LDA predicts that an arsenic atom occupying a selenium lattice site (As_Se) (site 2 of 3) in monoclinic ordered CdS0.25Se0.75 (Cm) (doped with 16.7% arsenic) has a lattice parameter a of 15.70 angstrom, a unit-cell edge length b of 4.147 angstrom, a lattice parameter c of 7.314 angstrom, an average distance from the impurity site to the 4 nearest atoms of 2.551 angstrom and a per-atom volume change ΔV/V_0 of -0.440 %.
PBE predicts that beta′-ZnCu has a lattice parameter a of 2.967 angstrom, a D_calc of 8.199 g/cm³, a mean nearest-neighbour distance of 2.569 angstrom and a shortest interatomic distance d_min of 2.569 angstrom. In the lab, it shows a = 2.945 Å (CsCl type) and a density of 8.32 g/cm³ (zhanghengite, calculated from X-ray cell).
LDA gives trigonal MoZrCN (P3m1) a lattice parameter a of 2.999 angstrom, a lattice parameter c of 5.511 angstrom, a D_calc of 8.246 g/cm³, a mean nearest-neighbour distance of 2.178 angstrom and a shortest interatomic distance d_min of 2.137 angstrom.
r2SCAN predicts that LN-type SnZnO3 has a lattice parameter a of 5.270 angstrom and a lattice parameter c of 14.02 angstrom. As measured, SnZnO3 (R3c) has a = 5.262, c = 14.003 Å (powder).
PBEsol gives a sulfur atom occupying a chlorine lattice site (S_Cl) in a sheet of Ge4P2BrCl (1 of 4 replaced) a lattice parameter a of 3.683 angstrom, a unit-cell edge length b of 4.377 angstrom, a thickness excluding van der Waals radii of 8.392 angstrom, an average distance from the impurity site to the 2 nearest atoms of 2.320 angstrom and an areal strain based on area per atom of -1.843 %.
PBE predicts that a substitutional gold impurity (Au_Pd) in fcc Pd (1 of 27 replaced) has a lattice parameter a of 3.952 angstrom, an average distance from the impurity site to the 12 nearest atoms of 2.806 angstrom and a per-atom volume change ΔV/V_0 of 0.644 %.
r2SCAN gives a zinc atom occupying an aluminum lattice site (Zn_Al) in cubic ordered AlAs0.75P0.25 (P-43m) (1 of 16 replaced) a lattice parameter a of 5.622 angstrom, an average distance from the impurity site to the 4 nearest atoms of 2.433 angstrom and a per-atom volume change ΔV/V_0 of -0.129 %.
PBEsol gives monoclinic TaSbO5 (Pm) a lattice parameter a of 3.866 angstrom, a unit-cell edge length b of 3.835 angstrom and a lattice parameter c of 6.756 angstrom.
PBEsol predicts that tausonite (TiSrO3) has a lattice parameter a of 3.887 angstrom. In the lab, TiSrO3 (Pm-3m) shows a = 3.905 Å.
PBE predicts that rhombohedral TiBaO3 (R3m) has a lattice parameter a of 5.728 angstrom and a lattice parameter c of 7.071 angstrom. As measured, it has a = 5.654, c = 6.954 Å (diffraction).
r2SCAN gives Bi substituting for Sn in Mg2SnSe3 (Immm) (1 in 5) (remark: doubtful) a lattice parameter a of 3.968 angstrom, a unit-cell edge length b of 5.792 angstrom, a lattice parameter c of 12.14 angstrom and an average distance from the impurity site to the 6 nearest atoms of 2.960 angstrom.
PBE gives a germanium atom occupying an indium lattice site (Ge_In) in CuPt-ordered In0.5Ga0.5As (1 of 7 replaced) a lattice parameter a of 4.213 angstrom, a lattice parameter c of 20.72 angstrom, an average distance from the impurity site to the 4 nearest atoms of 2.521 angstrom and a per-atom volume change ΔV/V_0 of -0.585 %.
PBE predicts that tetragonal AlCo2Nb (P4/mmm) has a lattice parameter a of 2.797 angstrom, a lattice parameter c of 6.569 angstrom, a D_calc of 7.681 g/cm³, a mean nearest-neighbour distance of 2.523 angstrom and a shortest interatomic distance d_min of 2.472 angstrom.
PBEsol predicts that cubic Ti5Re24 (I-43m) has a lattice parameter a of 9.554 angstrom. Measurements on Ti5Re24 (I-43m) find a = 9.587 Å (A12).
PBEsol predicts that monoclinic Ta2ZrC3 (C2/m) has a lattice parameter a of 16.56 angstrom, a unit-cell edge length b of 3.190 angstrom, a lattice parameter c of 5.523 angstrom and a conventional-cell β of 109.4 degrees.
PBEsol predicts that hexagonal CdTe (biaxially strained by +1.6% in the (0001) plane) has a lattice parameter a of 4.642 angstrom. In the lab, unstrained CdTe (P63mc) shows a = 4.57, c = 7.47 Å.